First-principles data

According to PBEsol, ordered SrHf0.5Ti0.5O3 [I4/m, #87] has a volume of 13 Å³ per atom. At the PET-MAD-S 1.6+D3(BJ) (machine-learned potential) level, ordered Ga0.25Al0.75Sb [R3m, #160] shows a volume of 29 Å³ per atom. According to PET-OMat-S (machine-learned potential), GaFe3O6 (gallium iron oxide) [R3, #146] has a volume of 10 Å³ per atom. At the PBE+D3(BJ) level, ordered GaS0.5Se0.5 [P-6m2, #187] shows a volume of 23 Å³ per atom. According to PET-OMat-S (machine-learned potential), Al3P2As [P3m1, #156] has a volume of 22 Å³ per atom. According to PBEsol, Nb2WVO8 (niobium tungsten vanadium oxide) [Cmm2, #35] (remark: not the ground state) has a volume of 11 Å³ per atom. At the PBE level, ordered AgBr0.5Cl0.5 [P4/mmm, #123] shows a volume of 24 Å³ per atom. According to optB88-vdW, ReMoP2I2 [Pmc21, #26] has a volume of 24 Å³ per atom. According to PET-MAD-S 1.6 (machine-learned potential), Zn6SeS2Te3 [P31m, #157] has a volume of 24 Å³ per atom. At the PBE level, LaSiGeTaO8 [I-4m2, #119] shows a volume of 12 Å³ per atom. At the PBEsol level, In2PSb [P3m1] shows a volume of 30 Å³ per atom. At the PBEsol level, Mg2ZnAl2Si3N8 [Pm, #6] shows a volume of 11 Å³ per atom. At the r2SCAN+D3(BJ) level, beta-lead(II) oxide shows a volume of 19 Å³ per atom. When PbO (Pbcm) is measured, the volume is 19.30 Å³/atom (diffraction). According to PET-OMat-S (machine-learned potential), RbAgC2N2 [R-3, #148] has a volume of 28 Å³ per atom. At the PBEsol level, In5GaSb5As [Cm, #8] shows a volume of 32 Å³ per atom. At the PBE level, α-tin monosulfide shows a volume of 26 Å³ per atom. Experimentally, SnS (Pnma) has a volume of 24.19 Å³/atom (diffraction). At the MACE-MPA-0 (machine-learned potential) level, TiIrSi2 (titanium iridium silicide) [Pmc21, #26] shows a volume of 14 Å³ per atom. According to optB88-vdW, ZrNI [R-3m] has a volume of 22 Å³ per atom. At the PBE level, KMgSb (potassium magnesium antimonide) [P4/nmm, #129] shows a volume of 33 Å³ per atom. In experiments on KMgSb (P4/nmm), the volume is 31.65 Å³/atom (diffraction). According to PET-OMAD-S (machine-learned potential), GeSi5 [C2/m] has a volume of 20 Å³ per atom. At the GFN1-xTB (tight binding) level, zinc-blende Si0.5Ge0.5 shows a volume of 23 Å³ per atom. At the RPBE level, ordered Ge0.75Si0.25 [Pmn21, #31] shows a volume of 24 Å³ per atom. At the CHGNet 0.3.0 (machine-learned potential) level, intermetallic Mn3Sn [P63/mmc, #194] shows a volume of 15 Å³ per atom. When Mn3Sn (P63/mmc) is measured, the volume is 15.77 Å³/atom (diffraction). According to MACE-MPA-0 (machine-learned potential), AgReO4 [I41/a] has a volume of 16 Å³ per atom. In experiments on it, the volume is 14.18 Å³/atom (297 K, diffraction). At the MACE-MPA-0+D3(BJ) (machine-learned potential) level, ordered Hf0.75Ti0.25S0.25Se1.75 [Cm, #8] shows a volume of 23 Å³ per atom. At the PET-MAD-S 1.6 (machine-learned potential) level, Rb2KScH6 (rubidium potassium scandium hydride) [Fm-3m, #225] shows a volume of 18 Å³ per atom. At the LDA level, Sc2MgO4 (scandium magnesium oxide) [Fd-3m, #227] shows a volume of 12 Å³ per atom. According to PET-OMat-S (machine-learned potential), phenacite-type germanium nitride has a volume of 13 Å³ per atom. At the PET-OMat-S (machine-learned potential) level, FeCoPd [I4mm] (remark: doubtful: it relaxed to a cell whose proportions differ from the given one's by over 8%) shows a volume of 13 Å³ per atom. At the r2SCAN level, ordered NiGe0.5Si0.5 [Pmm2, #25] shows a volume of 12 Å³ per atom. At the PET-MAD-S 1.6 (machine-learned potential) level, ordered Hf0.5Ti0.5WO4 [Cmmm, #65] shows a volume of 11 Å³ per atom. At the PBE level, hcp Sc [P63/mmc] shows a volume of 25 Å³ per atom. In the lab, Sc (P63/mmc) shows a volume of 25.00 Å³/atom (diffraction).